formula  space group  case  method  E_f [eV atom⁻¹]  experiment
rutile zinc fluoride  -  spin-unpolarized  r2SCAN  -2.59  ZnF2 (P42/mnm): formation enthalpy -764 kJ/mol (298 K, thermochemical tables)
orthorhombic LiHo₂Ni₂B₆  Cmmm  -  r2SCAN  -0.56  -
orthorhombic Ga(NH₂)F₂  Amm2  -  r²SCAN+rVV10  -1.58  -
tetragonal LiAlSiS₄  I4̄  -  r2SCAN  -1.12  -
cubic HfFeRu₂  Fm3̄m  -  r2SCAN  -0.35  -
triclinic KAlSi₂O₆  P1  -  r2SCAN  -2.99  KAlSi2O6 (leucite, I41/a): formation enthalpy -3034.2 kJ/mol (298 K)
tetragonal BaTl₄  I4/mmm  -  r2SCAN  -0.29  -
elpasolite Cs₂KAlF₆  -  -  r2SCAN  -3.46  -